Computed values

formula & space group & system & method & remark & result & measured \\
\hline
orthorhombic BiF3 & Cmcm & - & HSE06+D3 & - & energy at which optical absorption first reaches 10 per micrometre 6.870 eV; reflectivity at 589 nm 7.487 %; refractive index at a wavelength of 589 nm 1.753; extinction coefficient κ (λ = 589 nm) 0.000; refractive index at a wavelength of 193 nm 2.266; extinction coefficient κ (λ = 193 nm) 0.006 & BiF3 (phase not stated): refractive index 1.74 (at 589 nm) \\
Co5Pd4 & I4/mmm & - & EAM (force field) & - & VRH shear modulus G 61.59 GPa; modulus of elasticity (Hill average) 166.6 GPa; elastic stiffness constant C11 292.3 GPa; elastic stiffness constant C12 107.3 GPa; elastic stiffness constant C13 165.3 GPa; elastic stiffness constant C33 238.2 GPa & - \\
hexagonal ZrPd2Sb & P6_3/mmc & fixed ZrNi2Sb cell & PBEsol+SOC & - & DOS within ~0.2 eV of EF 0.535 states/eV per atom & - \\
cubic AmP & Fm-3m & - & HSE06 & - & V/N 24.4 A^3/atom & volume 23.29 Å³/atom (diffraction) \\
tetragonal Cu2HgSnSe4 & I-4 & - & SCAN0 & - & calculated bandgap 0.90 eV & Cu2HgSnSe4 (tetragonal, I-42m): band gap 0.17 eV \\
trigonal NbWMoS6 & P3m1 & under uniaxial strain of -1.5% in the [11-20] direction & GFN1-xTB (tight binding) & doubtful: it relaxed to a cell whose proportions differ from the given one's by over 8% & DOS within ~0.2 eV of EF 0.485 states/eV per atom; energy relative to the unstrained structure 1.674 meV per atom; uniaxial stress (tension positive) -2.298 GPa & - \\
tetragonal MoCu2 & I4/mmm & - & MACE-MPA-0 (machine-learned potential) & - & VRH shear modulus G 42.85 GPa; modulus of elasticity (Hill average) 118.5 GPa; elastic stiffness constant C11 250.8 GPa; elastic stiffness constant C12 129.9 GPa; elastic stiffness constant C13 148.5 GPa; elastic stiffness constant C33 183.2 GPa & - \\
tetragonal InCuFe2S4 & I-42m & (001) biaxial strain, ε = -0.75% & SevenNet-0 (machine-learned potential) & - & V/N 20.3 A^3/atom & - \\
orthorhombic Y2ScZn6Al6 & Fmmm & under uniaxial strain of -2.4% in the [001] direction & r²SCAN & - & V/N 17.5 A^3/atom & - \\
triclinic C8H8ClNO6 & P-1 & under 2 GPa pressure & HSE06+D3 & doubtful & harmonic average of the effective mass of holes over crystal directions 3.310 mₑ & - \\
rhombohedral CdHg2Zn2S5 & R3m & under 4 GPa pressure & HSE06 & - & V/N 22.1 A^3/atom & - \\
cubic W6InSn & Pm-3 & fixed Nb6InSn cell & PBEsol & - & DOS within ~0.2 eV of EF 0.610 states/eV per atom & - \\